First-principles data

PBEsol run on Ti₅Co₄Al (P4/mmm, No. 123) finished: cell parameter a = 2.874 Å, lattice parameter c = 16.13 Å, calculated density = 6.260 g/cc, ⟨dNN⟩ = 2.558 Å, shortest bond length from Al to its first coordination sphere = 2.851 Å, longest Al bond length in the first coordination shell = 2.874 Å
rev-vdW-DF2 run on Ga₄TeSe₃ (P6₃mc, No. 186) finished: cell parameter a = 3.875 Å, lattice parameter c = 32.40 Å, calculated density = 5.071 g/cc, ⟨dNN⟩ = 2.494 Å, shortest bond length from Te to its first coordination sphere = 2.629 Å, longest Te bond length in the first coordination shell = 2.629 Å
HSE06+D3 run on C₇H₇ClO₄ (P1̄, No. 2), +4.5% (010) biaxial strain finished: cell parameter a = 3.936 Å, b = 7.837 Å, lattice parameter c = 13.57 Å, calculated density = 1.536 g/cc, ⟨dNN⟩ = 1.147 Å, shortest bond length from Cl to its first coordination sphere = 1.723 Å; vs lab value: C7H7ClO4 (P-1): a = 3.729, b = 8.243, c = 13.056 Å (single crystal, 120 K, single-crystal diffraction, on the paper's own axes)
r2SCAN run on Hg₃Zn₃SSe₅ (P3m1, No. 156), +3.6% (0001) biaxial strain finished: cell parameter a = 4.288 Å, lattice parameter c = 20.12 Å, calculated density = 6.349 g/cc, ⟨dNN⟩ = 2.533 Å, shortest bond length from Zn to its first coordination sphere = 2.461 Å, longest Zn bond length in the first coordination shell = 2.571 Å
r2SCAN run on BeZnGe2As4 (I-42m) finished: cell parameter a = 5.540 Å, lattice parameter c = 10.99 Å, calculated density = 5.112 g/cc, ⟨dNN⟩ = 2.322 Å
r2SCAN run on Ta₄IrCu₃ (Pmmm, No. 47) finished: cell parameter a = 3.844 Å, b = 3.966 Å, lattice parameter c = 7.891 Å, calculated density = 15.28 g/cc, ⟨dNN⟩ = 2.749 Å, shortest bond length from Ir to its first coordination sphere = 2.762 Å
HSE06 run on LaLuAl2O6 (P-3m1), at 20 GPa finished: cell parameter a = 3.411 Å, lattice parameter c = 11.19 Å, calculated density = 6.834 g/cc, ⟨dNN⟩ = 1.886 Å, shortest bond length from La to its first coordination sphere = 2.287 Å, longest La bond length in the first coordination shell = 2.287 Å
PBEsol run on Rh₆CoCuGa₈ (I4/mmm, No. 139) finished: cell parameter a = 4.208 Å, lattice parameter c = 23.79 Å, calculated density = 10.23 g/cc, ⟨dNN⟩ = 2.556 Å
r2SCAN run on CaYZn2Ga2 (P-3m1), +2% biaxial strain in the (0001) plane finished: cell parameter a = 4.485 Å, lattice parameter c = 7.335 Å, calculated density = 5.188 g/cc, ⟨dNN⟩ = 2.785 Å, shortest bond length from Y to its first coordination sphere = 3.055 Å, longest Y bond length in the first coordination shell = 3.058 Å
r2SCAN run on Sc₆WO₁₂ (R3̄, No. 148), pressure: 3 GPa finished: cell parameter a = 9.217 Å, lattice parameter c = 8.711 Å, calculated density = 5.018 g/cc, ⟨dNN⟩ = 1.992 Å, shortest bond length from O to its first coordination sphere = 1.921 Å, longest O bond length in the first coordination shell = 2.205 Å; vs lab value: Sc6WO12 (R-3) at ambient pressure: a = 9.321, c = 8.82 Å (diffraction)
r2SCAN run on BaMnOsO₆ (P312, No. 149), -4.5% (0001) biaxial strain finished: cell parameter a = 4.877 Å, lattice parameter c = 6.018 Å, calculated density = 6.410 g/cc, ⟨dNN⟩ = 1.959 Å, shortest bond length from Os to its first coordination sphere = 1.911 Å, longest Os bond length in the first coordination shell = 1.911 Å
r2SCAN run on Ta₅Mn₄Co (P4/mmm, No. 123) finished: cell parameter a = 3.050 Å, calculated density = 13.85 g/cc, ⟨dNN⟩ = 2.635 Å
r2SCAN run on α-titanium aluminum carbide 312, -2% (112̄0) biaxial strain finished: cell parameter a = 3.030 Å, lattice parameter c = 18.26 Å, calculated density = 4.389 g/cc, ⟨dNN⟩ = 2.195 Å, shortest bond length from C to its first coordination sphere = 2.045 Å, longest C bond length in the first coordination shell = 2.187 Å; vs lab value: unstrained Ti3AlC2 (P63/mmc): a = 3.079, c = 18.589 Å (polycrystal, Rietveld refinement), density 4.24 g/cm³ (ceramic)
r²SCAN+D3(BJ) run on C₅H₅ClIN (P2₁/m, No. 11) finished: cell parameter a = 6.866 Å, b = 6.398 Å, lattice parameter c = 8.486 Å, calculated density = 2.207 g/cc, ⟨dNN⟩ = 1.243 Å, ∠(a, c) of the conventional cell = 102.9 degrees
r2SCAN run on Sr₃Cu₂Fe₂O₅S₂ (I4/mmm, No. 139), +1% (001) biaxial strain finished: cell parameter a = 3.952 Å, lattice parameter c = 26.21 Å, calculated density = 5.238 g/cc, ⟨dNN⟩ = 2.224 Å, shortest bond length from Cu to its first coordination sphere = 2.406 Å, longest Cu bond length in the first coordination shell = 2.406 Å
r2SCAN run on Ge5Si3C6 (Cm), -2% biaxial strain in the (001) plane finished: cell parameter a = 23.26 Å, b = 3.183 Å, lattice parameter c = 4.812 Å, calculated density = 4.935 g/cc, ⟨dNN⟩ = 1.815 Å, shortest bond length from Ge to its first coordination sphere = 1.955 Å